* In2CaTe4 (#66): GGA-PBEsol calculated energy band gap 0.72 eV
* LuLiOS (#129): HSEsol calculated energy band gap 3.83 eV
* SnNiO3 (#148): B3LYP calculated energy band gap 3.42 eV
* RbSnInCl6 (P312): HSE calculated energy band gap 3.83 eV
* SnNb2S6 (#164): M06-SX calculated energy band gap 0.00 eV
* In3AuBa (#107), (110) in-plane biaxial strain of +2%, no out-of-plane cell relaxation: GGA-PBEsol calculated energy band gap 0.00 eV
* ordered Mg0.2Zn0.8Se (#82): HSE calculated energy band gap 2.66 eV
* KGeAs (#156): HSE calculated energy band gap 0.73 eV
* AlYSe3 (#160): DD-RSH-CAM calculated energy band gap 2.34 eV
* Si3Ge7 (R3m): HSE calculated energy band gap 0.89 eV
* ordered Hg0.75Zn0.25Te (#160): HSE calculated energy band gap 0.29 eV
* GaP (P42/mnm): HSE calculated energy band gap 1.88 eV [observed: GaP (zinc-blende, F-43m): band gap = 2.3 eV (indirect)]
* ordered Ta0.5Nb0.5Mo (#216): HSEsol+SOC calculated energy band gap 0.00 eV
* defect chalcopyrite In2CdTe4, at 4 GPa: DD-r2SCANH calculated energy band gap 1.85 eV [observed: In2CdTe4 (I-4) at ambient pressure: band gap = 1.15 eV (indirect)]
* ordered In0.5Ga0.5N (#156), -1% uniaxial strain parallel to [0001]: r2SCANh calculated energy band gap 1.42 eV [observed: In0.5Ga0.5N (alloy, wurtzite, P63mc): band gap = 1.75 eV (film, 295 K, optical absorption)]
* Rh3YLa2C6 (#5): HSE calculated energy band gap 0.00 eV